| Formula | Space group | System | Method | Remark | Calculated band gap [eV] | experiment |
|---|---|---|---|---|---|---|
| monoclinic Hf3Fe2CoPt6 | C2/m | - | GGA-PBEsol | doubtful: it relaxed to a cell whose proportions differ from the given one's by over 8% | 0.00 | - |
| monoclinic Au2AsPS8 | C2 | - | LDA | - | 0.74 | - |
| Be4Se3O | P-43m | +1% uniaxial strain along [110] | SOGGA11-X | - | 4.38 | - |
| cubic Zn6TiO8 | Fm-3m | - | HSE06 | - | 3.30 | - |
| cubic MnGa4 | Im-3m | under an applied pressure of 8 GPa | LDA+SOC | - | 0.00 | MnGa4 (Im-3m) at ambient pressure: band gap = 0 eV (a metal, no gap) |
| tetragonal Nb5Ru | P4/mmm | - | HSEsol | - | 0.00 | - |
| Heusler NbNi2Ga | - | - | GGA-PBEsol | - | 0.00 | band gap = 0 eV (Heusler, a metal, no gap) |
| TaRhPb | F-43m | on the lattice of TaRhSn | PBEsol0 | - | 2.37 | - |